OFR2 gives VFeBi (P63/mmc, #194) (remark: doubtful) a magnetic moment per atom of 0.62 μB per atom.
PBEsol predicts that CrRh5 (Cmmm, #65) has a magnetic moment per atom of 0.12 μB per atom.
HSE12s gives Heusler Co2MnGa a magnetic moment per atom of 1.98 μB per atom. Measurements on Co2MnGa (Fm-3m) find a saturation moment per atom of 1.01 μB (L21, spontaneous magnetisation at 4.2 or 5 K).
HSE06 gives C38-type MnAlGe (+2% biaxial strain in the (110) plane, other dimensions held) a magnetic moment per atom of 1.22 μB per atom. In experiments on unstrained MnAlGe (Cu2Sb type, P4/nmm), the saturation moment per atom is 0.567 μB.
MN15-L gives Ti2FeIr2PdAl2 (P-4m2, #115) (-2% biaxial strain in the (001) plane) a magnetic moment per atom of 0.14 μB per atom.
vdW-DF-cx predicts that ZrNb2ReS8 (P3m1, #156) has a magnetic moment per atom of 0.00 μB per atom.
PBEsol predicts that CoPt3 (I4/mmm, #139) has a magnetic moment per atom of 0.67 μB per atom. As measured, Co0.25Pt0.75 (Pm-3m) has a saturation moment per atom of 0.61 μB.
rev-vdW-DF2 predicts that Fe3Co4Ge (P4/mmm, #123) (at 4 GPa) has a magnetic moment per atom of 1.78 μB per atom.
SOGGA gives Co3Ga (I4/mmm, #139) a magnetic moment per atom of 1.00 μB per atom.
PBEsol predicts that FePd4Au (Pmmm) has a magnetic moment per atom of 0.69 μB per atom.
HSE06 gives ZrCoNiGa (Imm2) a magnetic moment per atom of 0.50 μB per atom.
AM05 gives Sr3Mg2CoO6 (C2, #5) a magnetic moment per atom of 0.25 μB per atom.
PBEsol gives Co2Ni3Ag (P4/mmm, #123) (-0.75% biaxial strain in the (001) plane) a magnetic moment per atom of 0.87 μB per atom.
v2-sregTM predicts that Mn2NiPt9 (P-3m1, #164) (+2.4% biaxial strain in the (0001) plane) has a magnetic moment per atom of 0.83 μB per atom.
PBEsol predicts that LiNi (R-3m) (on the lattice of MgNi) has a magnetic moment per atom of 0.06 μB per atom.
PBEsol gives VFeCoGa (F-43m) a magnetic moment per atom of 0.24 μB per atom.
PBEsol predicts that Nb2IrCo3 (R-3m) (on the lattice of Zr2IrCo3) has a magnetic moment per atom of 0.32 μB per atom.
MS1 predicts that Nb3CrC4 (Pm-3m) (+2% biaxial strain in the (001) plane, other dimensions held) has a magnetic moment per atom of 0.29 μB per atom.
r2SCAN gives FeTaO4 (I-4m2) (-2.4% biaxial strain in the (001) plane) a magnetic moment per atom of 0.00 μB per atom.
PBEsol gives HfVF6 (Fm-3m, #225) (on the lattice of HfNbF6) a magnetic moment per atom of 0.38 μB per atom.
r2SCAN gives Sc2Mn2NiRh3 (Fmmm) a magnetic moment per atom of 1.17 μB per atom.
PBEsol gives In3CrNi2O6 (C2/m, #12) a magnetic moment per atom of 0.41 μB per atom.
HSE06 predicts that FrFeF6 (R-3, #148) has a magnetic moment per atom of 0.38 μB per atom.
PBEsol gives Ni3Zn (Pm-3m) a magnetic moment per atom of 0.31 μB per atom.